Calculated properties

formula	space group	case	method	result	experimental value
ordered Sr₀.₅Ba₀.₅TiO₃	Amm2	-	PBE	calculated minimum direct energy gap 2.434 eV	Sr0.5Ba0.5TiO3 (alloy, Pm-3m): smallest direct gap = 3.96 eV (film, optical transmittance)
NiAs-type PtSn	P6₃/mmc	-3% uniaxial strain along [11-20], other dimensions held	PBEsol	mean NN distance 2.712 Å; distance from tin to the closest atom in its first coordination shell 2.712 Å; longest Sn bond length in the first coordination shell 2.713 Å	-
ordered NaAl₀.₅In₀.₅Si₂O₆	C2	-1.2% biaxial strain in the (001) plane	PBE0@PBE	calculated VBM–CBM gap 6.88 eV	-
2H-AgGaO2	P63/mmc	-	PET-OMAD-S (machine-learned potential)	volume 11.9 Å³/atom	AgGaO2 (Pna21): volume = 13.59 Å³/atom (293 K, diffraction)